Computed values

tetragonal Mn2Ni2Ga intermetallic (#107)
functional: r²SCAN
density: 7.73 g/cm³
cohesive energy: 3.99 eV/atom
states at Fermi level: 0.448 per eV per atom

orthorhombic YSCl (#59)
functional: r2SCAN+rVV10
formation energy: -2.55 eV/atom

rhombohedral Mg4InSbTe4 (#160)
functional: HSE
theoretical band gap: 1.49 eV

hexagonal RbCd2Zn2Sb3 (rubidium cadmium zinc antimonide) (#194)
functional: r2SCAN+rVV10
shear modulus: 16 GPa
Young's modulus: 42 GPa

tetragonal La4SbSe2S (#139)
functional: GGA-PBE
net magnetic moment: 0.00 μB/atom

cubic Tl2ReI6 (thallium rhenium iodide) (#225)
functional: r2SCAN+rVV10
largest atomic moment: 2.05 μB
magnetisation: 0.00 T
lead of parallel spins over the best other order: -31 meV per magnetic atom

ZnTe (F-43m)
functional: r2SCANh
net magnetic moment: 0.00 μB/atom

cubic RbCl (rubidium chloride) (#221)
functional: DD-r2SCANH with spin-orbit coupling
excess of the least direct gap over the band gap by DD-r2SCANH: 0.04 eV

orthorhombic RbBi2CuTeSe3 (#63)
functional: r2SCAN+rVV10
bulk modulus: 41 GPa

tetragonal Mg2ZnNiO4 (magnesium zinc nickel oxide) (#123)
functional: GGA-PBE
net magnetic moment: 0.00 μB/atom

orthorhombic Sc2Ti2IrB5 (scandium titanium iridium boride) (#63)
functional: r²SCAN
remark: the magnetic order is undecided
largest atomic moment: 0.32 μB
magnetisation: 0.06 T
size of the spin polarisation at Fermi level: 46 %
lead of parallel spins over the best other order: 0.0 meV per magnetic atom

CeCoRuAs2 (Cmme)
functional: r²SCAN
density: 8.57 g/cm³
energy above competing phases: 74 meV/atom
cohesive energy: 4.91 eV/atom
states at Fermi level: 0.53 per eV per atom

tetragonal SrZnO2 (strontium zinc oxide) (#122)
functional: GGA-PBE
volume: 14.9 Å³/atom
observed: SrZnO2 (Pnma): volume 13.90 Å³/atom (diffraction)

monoclinic HfTaO3(BO3) (#4)
functional: GGA-PBE
theoretical least direct gap: 3.51 eV

rhombohedral Ni10Cu3Al7 intermetallic (#166)
functional: GGA-PBE
volume: 11.8 Å³/atom

chalcopyrite CuAlS2 (I-42d)
functional: r2SCAN+rVV10
volume: 18.1 Å³/atom
observed: volume 18.57 Å³/atom (diffraction)